DFT results

KNaTe in P4/nmm / PBEsol / CBM effective mass: 0.22 m₀
δ′-niobium nitride, +2.4% biaxial strain in the (0001) plane, other dimensions held / r2SCAN / calculated E$_{gap}$: 0.00 eV; vs lab value: unstrained NbN (phase not stated): band gap 0 eV (a metal, no gap)
zinc blende SiGe in F-43m, -0.8% biaxial strain in the (001) plane / PBE / E(ε) − E(0): 1.300 meV/atom / average in-plane stress (tensile positive): -1.180 GPa
calcite-type gallium borate / PBEsol / CBM effective mass: 0.58 m₀
hexagonal close-packed rhenium / PBEsol / ρ(300 K): 12.5 μΩ cm; vs lab value: resistivity 19.14 μΩ cm (hcp, 273 K)
delta-AuSn, +1% biaxial strain in the (11-20) plane / r2SCAN / atomic volume: 23.1 Å^3/atom; vs lab value: unstrained AuSn (P63/mmc): volume 22.35 Å³/atom (diffraction)
A15 V3Pt in Pm-3n / optB88-vdW (remark: doubtful: it includes the strain energy of another functional's geometry) / ΔE$_{f}$: -0.43 eV atom⁻¹
A15 Nb$_{3}$Ir / r2SCAN / ρ(300 K): 30.0 μΩ cm
WTiC2 in Pmm2 / PET-MAD-S 1.6 (machine-learned potential) / atomic volume: 10.5 Å^3/atom
PtCu$_{3}$ in Pmmm / PBEsol / electron-phonon coupling strength λ: 0.120 / conduction-electron mean free path at 300 K: 30.57 nm
zinc telluride / PET-MAD-S 1.6 (machine-learned potential) / atomic volume: 28.5 Å^3/atom; vs lab value: volume 28.22 Å³/atom (diffraction)
TaVC$_{2}$ in P-6m2 / PBEsol / average DOS within approximately ±0.2 eV of the Fermi level: 0.961 states/eV per atom / avg. Fermi velocity v$_{F}$: 2.760 10⁵ m/s / G$_{H}$: 126.1 GPa / polycrystalline Young's modulus (Hill): 332.0 GPa / c$_{11}$: 499.4 GPa / c$_{12}$: 187.8 GPa
CaMg$_{3}$O$_{4}$ in Pm-3m / PBE+D3 / atomic volume: 11.0 Å^3/atom
AgMgPdSn in F-43m / PBEsol / ΔE$_{f}$: -0.42 eV atom⁻¹
cubic rhenium trioxide, at 10 GPa / revPBE / atomic volume: 13.0 Å^3/atom; vs lab value: ReO3 (Pm-3m) at ambient pressure: volume 13.02 Å³/atom (diffraction)
alpha-copper gallium oxide, at 20 GPa / PET-OMAD-S (machine-learned potential) (remark: without LO-TO splitting) / top zone-centre optical mode: 788 cm^-1; vs lab value: CuGaO2 (rhombohedral delafossite, R-3m) at ambient pressure: highest zone-centre phonon 729 cm⁻¹ (Raman spectroscopy)
LaAgAl$_{2}$ in P4/nmm / optB88-vdW / average DOS within approximately ±0.2 eV of the Fermi level: 0.450 states/eV per atom
ferroelectric sodium nitrite / PBEsol / calculated E$_{gap}$: 2.39 eV; vs lab value: optical gap 3.22 eV (77 K, optical absorption onset)
MgCd$_{2}$Se$_{3}$ in P3m1 / PET-OMAD-S (machine-learned potential) (remark: without LO-TO splitting) / top zone-centre optical mode: 282 cm^-1
rock salt niobium carbide, -0.8% biaxial strain in the (001) plane / PET-OMat-S (machine-learned potential) / atomic volume: 11.3 Å^3/atom; vs lab value: unstrained NbC (Fm-3m): volume 11.16 Å³/atom (diffraction)
CrB-type nickel monoboride, -0.8% biaxial strain in the (100) plane / r2SCAN / atomic volume: 7.8 Å^3/atom; vs lab value: unstrained NiB (Cmcm): volume 8.02 Å³/atom (diffraction)
Na$_{2}$HgO$_{2}$ in I4/mmm, -4.5% biaxial strain in the (001) plane, other dimensions held / PBE+D3 (remark: doubtful) / hole conductivity effective mass (directional harmonic mean): 1.831 m₀
TiHfSiGe in Cmm2 / r2SCAN / ΔE$_{f}$: -0.46 eV atom⁻¹
cubic rubidium selenide, -2.25% biaxial strain in the (001) plane, other dimensions held / HSE06@PBE / calculated minimum direct band gap: 3.096 eV
HfTaVC$_{2}$ in R3m / r2SCAN / average DOS within approximately ±0.2 eV of the Fermi level: 0.357 states/eV per atom / direction-averaged Drude plasma frequency: 2.531 eV / in-plane Drude plasma frequency: 2.424 eV / unscreened plasma frequency along c: 2.731 eV / ρ$_{0λ}$ averaged over transport directions: 25.33 10⁻¹⁶ Ω m² / basal-plane ρλ: 27.05 10⁻¹⁶ Ω m²
2H-SnS2 in P-3m1 / LDA (VWN) / CBM effective mass: 0.36 m₀
CuIr in P4/mmm / optB86b-vdW / atomic volume: 13.2 Å^3/atom
WMoBSi in P3m1, on the lattice of WMoCSi / PBEsol / average DOS within approximately ±0.2 eV of the Fermi level: 0.734 states/eV per atom / avg. Fermi velocity v$_{F}$: 3.488 10⁵ m/s / direction-averaged Drude plasma frequency: 5.104 eV / in-plane Drude plasma frequency: 4.781 eV / unscreened plasma frequency along c: 5.696 eV / ρ$_{0λ}$ averaged over transport directions: 7.976 10⁻¹⁶ Ω m²
ScAlN2 in R3m / PBEsol (remark: without LO-TO splitting) / top zone-centre optical mode: 687 cm^-1
SrAl$_{2}$ in Fd-3m, on the lattice of SrRh2 / r2SCAN / average DOS within approximately ±0.2 eV of the Fermi level: 0.421 states/eV per atom / direction-averaged Drude plasma frequency: 5.299 eV / ρ$_{0λ}$ averaged over transport directions: 12.90 10⁻¹⁶ Ω m²
α-B in R-3m, at 7.5 GPa / PBE+D3 / atomic volume: 6.9 Å^3/atom; vs lab value: B (R-3m) at ambient pressure: volume 7.32 Å³/atom (diffraction)
sodium oxide in Fm-3m / LDA / atomic volume: 13.3 Å^3/atom; vs lab value: volume 14.25 Å³/atom (diffraction)